Computed values

Within HSE06+D3(BJ), a neutral H interstitial defect in Se10 Sn3 Zr2 (C2/m) (30-atom supercell, referenced to the pure elements) (remark: doubtful: it includes the strain energy of another functional's geometry) is found to have a formation enthalpy of 0.62 eV.
Within WC, antiferrodistortive strontium titanate is found to have a theoretical widest gap in the density of states around E_F of 1.813 eV and a theoretical energy separation between the highest filled and lowest empty states of 1.813 eV. In the lab, it shows a band gap of 3.22 eV (perovskite, single crystal, 8 K, photoluminescence).
A neutral In-on-Te antisite in InGa3TeSe3 (P3m1) (32-atom cell) was studied in rVV10 (remark: doubtful: the moment doesn't fit the electron count, so bands are partly filled on this k-mesh), where its net spin magnetization integrated over the cell equals 0.556 μB and its largest atomic spin magnetic moment equals 0.062 μB.
The (010) face of K2 Pb1 S1 Se1 (P2_1/m) (slab thickness = 10.8 Å) was studied in HISS, where its theoretical direct band gap equals 2.311 eV.